Calculated properties

CaAg$_2$Ga$_3$ (No. 191), keeping the SrAg$_2$Ga$_3$ lattice
functional: DFT (PBEsol)
density of states within about 0.2 eV of the Fermi energy: 0.292 states/eV per atom

body-centered cubic nickel
functional: WC
density of states within about 0.2 eV of the Fermi energy: 1.811 states/eV per atom
average electron speed at the Fermi level: 2.559 10⁵ m/s
DOS spin polarization near E$_F$: -51.98 %
maximum local spin moment: 0.525 μB
expt.: Ni (Fm-3m): ordered moment = 0.62 μB (for Ni, neutron scattering)

Ti$_5$Te$_4$ (No. 87), ε_[110] = -2%, uniaxial
functional: DFT (PBEsol)
density of states within about 0.2 eV of the Fermi energy: 0.721 states/eV per atom
strain energy per atom: 3.234 meV per atom
uniaxial normal stress (compression negative): -2.460 GPa

Fe$_5$Ir (No. 65), pressurized to 2.5 GPa
functional: r2SCAN-L
density of states within about 0.2 eV of the Fermi energy: 0.692 states/eV per atom
DOS spin polarization near E$_F$: 26.07 %
maximum local spin moment: 2.626 μB

ZrTe$_3$Se (No. 40)
functional: optB88-vdW
density of states within about 0.2 eV of the Fermi energy: 0.254 states/eV per atom

Au$_5$Zn$_4$Ge (No. 123), pressurized to 8 GPa
functional: DFT (PBEsol)
density of states within about 0.2 eV of the Fermi energy: 0.223 states/eV per atom

NbSnS$_3$Se (No. 6)
functional: DFT-LDA
density of states within about 0.2 eV of the Fermi energy: 0.420 states/eV per atom

TiTe (P-6m2)
functional: WC
density of states within about 0.2 eV of the Fermi energy: 0.349 states/eV per atom
average electron speed at the Fermi level: 1.937 10⁵ m/s

La$_2$Li$_3$AlSn$_4$ (No. 115)
functional: PBEsol+D3
density of states within about 0.2 eV of the Fermi energy: 0.144 states/eV per atom

TiAgCo$_2$ (No. 123)
functional: AM05
density of states within about 0.2 eV of the Fermi energy: 0.813 states/eV per atom
average electron speed at the Fermi level: 1.978 10⁵ m/s
DOS spin polarization near E$_F$: -84.25 %
maximum local spin moment: 0.562 μB

1T-palladium diselenide, ε_[1-100] = -1%, uniaxial
functional: WC
density of states within about 0.2 eV of the Fermi energy: 0.421 states/eV per atom
average electron speed at the Fermi level: 5.781 10⁵ m/s
strain energy per atom: 0.560 meV per atom
uniaxial normal stress (compression negative): -0.874 GPa

VSiP (P4/nmm)
functional: HSE06 hybrid DFT
density of states within about 0.2 eV of the Fermi energy: 0.101 states/eV per atom